Zr₄N₅ in C2/m by DFT-r2SCAN -> plasma frequency 2.8 eV, Fermi velocity v_F (rms) 0.41 ×10⁶ m/s, ω_log 34 meV, coupling-weighted RMS phonon energy 44 meV, λ⟨ω²⟩ 1300 meV², phonon energy at 50% of the integrated e-ph coupling strength λ 40 meV
Nb₆AlTe in Pm3̄ by DFT-r2SCAN -> plasma frequency 2.9 eV, Fermi velocity v_F (rms) 0.20 ×10⁶ m/s, ω_log 19 meV, coupling-weighted RMS phonon energy 20 meV, λ⟨ω²⟩ 630 meV², phonon energy at 50% of the integrated e-ph coupling strength λ 19 meV
PdSbTe in P213 by DFT-r2SCAN -> plasma frequency 3.7 eV, Fermi velocity v_F (rms) 0.54 ×10⁶ m/s, density of states at the Fermi level for both spins 0.43 per eV per atom, λ 0.34, transport electron-phonon coupling constant 0.34, energy below which phonons contribute 50% of the transport coupling constant λ_tr 11 meV
CaRu₂As₂ in I4/mmm by DFT-r2SCAN -> plasma frequency 3.8 eV, Fermi velocity v_F (rms) 0.61 ×10⁶ m/s, density of states at the Fermi level for both spins 0.27 per eV per atom, λ 0.27, transport electron-phonon coupling constant 0.29, energy below which phonons contribute 50% of the transport coupling constant λ_tr 14 meV
YFeCo₃B in P6/mmm by DFT-PBEsol -> spin-resolved plasma frequency ω_p (each spin) 1.3 eV, single-spin density of states at the Fermi energy 0.48 per eV per atom, spin-resolved e–ph coupling parameter, either spin 0.51, transport electron-phonon coupling constant for each spin channel 0.44
La₂GaP in Cmcm by DFT-r2SCAN -> plasma energy ħω_p along a 2.6 eV, ħω_p,b 0.56 eV, c-axis plasma frequency 2.9 eV
Sc₄ZnAl₃ in R3̄m by DFT-r2SCAN -> plasma frequency 3.5 eV, Fermi velocity v_F (rms) 0.45 ×10⁶ m/s, density of states at the Fermi level for both spins 0.43 per eV per atom, λ 0.18, transport electron-phonon coupling constant 0.20, energy below which phonons contribute 50% of the transport coupling constant λ_tr 22 meV
NbPd₂ in Immm by DFT-r2SCAN -> plasma frequency 6.0 eV, Fermi velocity v_F (rms) 0.61 ×10⁶ m/s, density of states at the Fermi level for both spins 0.58 per eV per atom, λ 0.40, transport electron-phonon coupling constant 0.43, energy below which phonons contribute 50% of the transport coupling constant λ_tr 18 meV
Hf₆NiGa₂ in P6̄2m by PBEsol+SOC -> plasma energy ħω_p along a 2.0 eV, c-axis plasma frequency 5.9 eV
LiSmCu₂P₂ in P3̄m1 by DFT-r2SCAN -> plasma energy ħω_p along a 1.9 eV, c-axis plasma frequency 2.3 eV
CeMg2Si2-type BaPd₂As₂ by DFT-r2SCAN -> plasma frequency 4.2 eV, Fermi velocity v_F (rms) 0.79 ×10⁶ m/s, density of states at the Fermi level for both spins 0.24 per eV per atom, λ 0.43, transport electron-phonon coupling constant 0.43, energy below which phonons contribute 50% of the transport coupling constant λ_tr 8.6 meV
RhPdGe2 in Pmc21 by DFT-r2SCAN -> plasma frequency 3.6 eV, Fermi velocity v_F (rms) 0.47 ×10⁶ m/s, density of states at the Fermi level for both spins 0.36 per eV per atom, λ 0.49, transport electron-phonon coupling constant 0.58, energy below which phonons contribute 50% of the transport coupling constant λ_tr 11 meV
Mn2Au5 in C2/m by DFT-PBEsol -> spin-resolved plasma frequency ω_p (each spin) 2.9 eV, single-spin density of states at the Fermi energy 0.15 per eV per atom, spin-resolved e–ph coupling parameter, either spin 0.16, transport electron-phonon coupling constant for each spin channel 0.16
LiSr4Tm3Se8 in R-3m by DFT-r2SCAN -> plasma frequency 3.3 eV, Fermi velocity v_F (rms) 0.69 ×10⁶ m/s, ω_log 14 meV, coupling-weighted RMS phonon energy 16 meV, λ⟨ω²⟩ 55 meV², phonon energy at 50% of the integrated e-ph coupling strength λ 14 meV
cobalt ditelluride in P3̄m1 by DFT-r2SCAN -> plasma energy ħω_p along a 4.9 eV, c-axis plasma frequency 3.2 eV
tetratin triphosphide in R3̄m by DFT-r2SCAN -> plasma energy ħω_p along a 5.2 eV, c-axis plasma frequency 3.6 eV
platinum ditelluride in P3̄m1 by PBEsol+SOC -> plasma frequency 4.5 eV, Fermi velocity v_F (rms) 0.64 ×10⁶ m/s, ω_log 12 meV, coupling-weighted RMS phonon energy 14 meV, λ⟨ω²⟩ 69 meV², phonon energy at 50% of the integrated e-ph coupling strength λ 14 meV; vs experimental value: plasma energy = 3.43 eV (in the basal plane, 10 K, Drude-Lorentz fit to infrared conductivity)
L12 NbZn3 in Pm-3m by DFT-r2SCAN -> plasma frequency 4.6 eV, Fermi velocity v_F (rms) 0.61 ×10⁶ m/s, ω_log 19 meV, coupling-weighted RMS phonon energy 21 meV, λ⟨ω²⟩ 82 meV², phonon energy at 50% of the integrated e-ph coupling strength λ 19 meV
CaBi in P6₃/mmc by DFT-r2SCAN -> plasma frequency 4.7 eV, Fermi velocity v_F (rms) 1.07 ×10⁶ m/s, density of states at the Fermi level for both spins 0.26 per eV per atom, λ 0.40, transport electron-phonon coupling constant 0.83, energy below which phonons contribute 50% of the transport coupling constant λ_tr 6.2 meV
YPt₄Au in F4̄3m by PBEsol+SOC -> plasma frequency 4.4 eV, Fermi velocity v_F (rms) 0.46 ×10⁶ m/s, density of states at the Fermi level for both spins 0.61 per eV per atom, λ 0.73, transport electron-phonon coupling constant 0.79, energy below which phonons contribute 50% of the transport coupling constant λ_tr 5.8 meV
molybdenum diarsenide in C2/m by DFT-r2SCAN -> plasma frequency 2.8 eV, Fermi velocity v_F (rms) 0.40 ×10⁶ m/s, density of states at the Fermi level for both spins 0.31 per eV per atom, λ 0.44, transport electron-phonon coupling constant 0.43, energy below which phonons contribute 50% of the transport coupling constant λ_tr 19 meV
Sc3RuPt2Ga3 in P-62m by DFT-r2SCAN -> plasma frequency 3.2 eV, Fermi velocity v_F (rms) 0.34 ×10⁶ m/s, ω_log 14 meV, coupling-weighted RMS phonon energy 18 meV, λ⟨ω²⟩ 160 meV², phonon energy at 50% of the integrated e-ph coupling strength λ 14 meV
Nd2Zn17 in R-3m by DFT-r2SCAN -> plasma frequency 4.3 eV, Fermi velocity v_F (rms) 0.75 ×10⁶ m/s, ω_log 14 meV, coupling-weighted RMS phonon energy 16 meV, λ⟨ω²⟩ 67 meV², phonon energy at 50% of the integrated e-ph coupling strength λ 14 meV
La₃PbC in Pm3̄m by PBEsol+SOC -> plasma frequency 2.8 eV, Fermi velocity v_F (rms) 0.40 ×10⁶ m/s, density of states at the Fermi level for both spins 0.51 per eV per atom, λ 0.73, transport electron-phonon coupling constant 0.76, energy below which phonons contribute 50% of the transport coupling constant λ_tr 10 meV
LaPdSi in I41md by DFT-r2SCAN -> plasma frequency 3.1 eV, Fermi velocity v_F (rms) 0.37 ×10⁶ m/s, density of states at the Fermi level for both spins 0.61 per eV per atom, λ 0.71, transport electron-phonon coupling constant 0.75, energy below which phonons contribute 50% of the transport coupling constant λ_tr 13 meV
CaZn₂Al₂ in I4/mmm by DFT-r2SCAN -> plasma energy ħω_p along a 6.5 eV, c-axis plasma frequency 6.0 eV
ThCr2Si2-type YIr₂Si₂ by PBEsol+SOC -> plasma energy ħω_p along a 3.7 eV, c-axis plasma frequency 5.3 eV
Ti4Ru5Zn in P4/mmm by DFT-r2SCAN -> plasma energy ħω_p along a 4.8 eV, c-axis plasma frequency 4.5 eV
LaPtAuGa₂ in P4/nmm by DFT-r2SCAN -> plasma frequency 4.6 eV, Fermi velocity v_F (rms) 0.56 ×10⁶ m/s, ω_log 7.6 meV, coupling-weighted RMS phonon energy 11 meV, λ⟨ω²⟩ 80 meV², phonon energy at 50% of the integrated e-ph coupling strength λ 7.3 meV
β-molybdenum monoboride in Cmcm by DFT-r2SCAN -> plasma frequency 6.9 eV, Fermi velocity v_F (rms) 0.66 ×10⁶ m/s, ω_log 30 meV, coupling-weighted RMS phonon energy 39 meV, λ⟨ω²⟩ 860 meV², phonon energy at 50% of the integrated e-ph coupling strength λ 26 meV
Sr₄GaSi₃ in Pmm2 by DFT-r2SCAN -> plasma energy ħω_p along a 2.6 eV, ħω_p,b 2.8 eV, c-axis plasma frequency 0.34 eV
La3Ta2N6 in I4/mmm by DFT-r2SCAN -> plasma energy ħω_p along a 3.5 eV, c-axis plasma frequency 0.30 eV